Computed values

Formula, Space group, System, Functional, Cell volume per atom [A^3/atom], lab value
Pb2 Y1, "Cmcm, orthorhombic", +0.75% biaxial strain in the (100) plane, r²SCAN, 28.7, unstrained Pb2 Y1 (Cmcm): volume = 27.77 Å³/atom (diffraction)
ScInCO, R-3m, -, r²SCAN, 13.9, -
Ti3W3Si4, Amm2, -, GGA-PBEsol, 14.3, -
SrTa2O6 (strontium metatantalate), "Pbam, orthorhombic", -, MACE-MPA-0 (machine-learned potential), 13.8, SrTa2O6 (Pnma): volume = 13.12 Å³/atom (diffraction)
Pd1 Sn2 Ti6, "P-62m, hexagonal", -, r²SCAN, 18.0, -
Ir3 Mg1, "Cmmm, orthorhombic", -, mBEEF, 13.9, -
Ba1 Cu2 S2, "I4_1/amd, tetragonal", -3% biaxial strain in the (001) plane, r²SCAN+D3(BJ), 23.4, unstrained Ba1 Cu2 S2 (Pnma): volume = 19.51 Å³/atom (diffraction)
Au2 Cd1 Pd6 Zn3, "I4mm, tetragonal", -, GGA-PBEsol, 14.9, -
Nb6RhAu, Pm-3, -, MS-PBEl, 17.2, -
As4 Cd1 Si2 Zn1, "I-4, tetragonal", -, PET-MAD-S 1.6 (machine-learned potential), 22.7, -
1T-hafnium diselenide, "P-3m1, trigonal", at 3 GPa, r²SCAN+D3(BJ), 23.3, -
Se4 Sn2 Ta1 Te2, "C2/m, monoclinic", -, r²SCAN, 29.6, -